Simulation summary

Ni3Sb (Pmmn) / PBE / average volume per atom 13 Å^3/atom; vs experimental value: volume = 13.02 Å³/atom (diffraction)
Ru3Ag (P4/mmm) / PW91 / DOS near E_F (about ±0.2 eV) 1.288 states/eV per atom